{"compound": "InTeS(110) slab", "space_group": "P2_1/c", "method": "r²SCAN+rVV10", "surface energy [J/m2]": 0.32}
{"compound": "spinel ZnRh2O4", "method": "r²SCAN+rVV10", "elongation of the equilibrium shape": 1, "flatness of the equilibrium shape": 1, "mean surface energy of the equilibrium shape [J/m²]": 2.069, "formation energy of a 5 nm particle [eV per atom]": -1.002}
{"compound": "B4 ZnO", "method": "r²SCAN+rVV10", "density [g/cm³]": 5.77, "energy above competing phases [meV/atom]": -954, "cohesive energy [eV/atom]": 3.93, "measured": "density 5.68 g/cm³ (hexagonal (6mm), single crystal), cohesive energy 174 kcal/mol (four-coordinate structure)"}
{"compound": "Ag3BiSe3", "space_group": "R3c", "method": "r2SCAN", "density [g/cm³]": 7.29, "energy above competing phases [meV/atom]": 28, "cohesive energy [eV/atom]": 2.85}
{"compound": "Ta3AlC2", "space_group": "P6_3/mmc", "system": "dilute Mg impurity", "method": "r2SCAN", "heat of solution of Mg [eV]": 0.52, "heat of solution of Mg at saturation [eV]": 0.52, "change of volume by one atom of Mg [Å³]": 3.2}
{"compound": "Ba24RuV7O40", "space_group": "Imm2", "method": "r2SCAN", "formation energy [eV/atom]": -2.87}
{"compound": "Sr2ZnAsP", "space_group": "Pmmn", "method": "r²SCAN+rVV10", "volume [Å³/atom]": 25.8}
{"compound": "MgSnF6", "space_group": "R-3", "method": "a hybrid's calculation of manganese's light (HSE06 ΔSCF on r²SCAN+U's structure, scaled to measurement)", "energy of Mn²⁺'s emission [eV]": 2.251}
{"compound": "Mg6Pb2Si(015) slab", "space_group": "Immm", "method": "r2SCAN", "surface energy [J/m2]": 0.61}
{"compound": "AgHg2AlTe4", "space_group": "Pmn21", "method": "HSE06+D3", "volume [Å³/atom]": 31.3}
{"compound": "ordered In0.5Al0.5Bi(110) slab", "space_group": "I-42d", "method": "RPBE", "remark": "relaxed again to a volume 9% larger than its try's", "adsorption energy of H by RPBE [eV]": 0.52}
{"compound": "aurihydrargyrumite (Au6Hg5)", "method": "r2SCAN", "density [g/cm³]": 16.20, "energy above competing phases [meV/atom]": 13, "cohesive energy [eV/atom]": 2.09, "states at Fermi level [per eV per atom]": 0.23, "measured": "density 16.875 g/cm³ (hexagonal, in equilibrium with Hg, X-ray density)"}
{"compound": "TiW3", "space_group": "Fm-3m", "system": "(210) surface", "method": "r2SCAN", "work function [eV]": 4.14}
{"compound": "Ta3Ni2", "space_group": "I4/mmm", "method": "r2SCAN", "shear modulus [GPa]": 63, "Young's modulus [GPa]": 174}
{"compound": "Hf4ZrC4", "space_group": "P-1", "method": "r2SCAN", "shear modulus [GPa]": 153, "Young's modulus [GPa]": 366}
{"compound": "CuGa5Se8", "space_group": "P-42m", "method": "r2SCAN", "volume [Å³/atom]": 23.9}